Calculated properties

compound; space group; system; lab value; theory; remark; result
rock-salt CrN; Fm-3m; -; bulk modulus 257 GPa (powder, 300 K, synchrotron X-ray diffraction in a large-volume press); DFT (LDA); "not the ground state; doubtful"; bulk elastic modulus 331 GPa
ZrNbPt2; Amm2; -; -; DFT-r2SCAN; -; average volume per atom 17.6 Å3/atom
Al5BN6; R3; +2.4% uniaxial strain along [0001]; -; DFT-PBEsol; -; average volume per atom 9.7 Å3/atom
CaZnC2O6; R-3, no. 148; -; -; DFT-r2SCAN; -; m_e* 1.01 m_0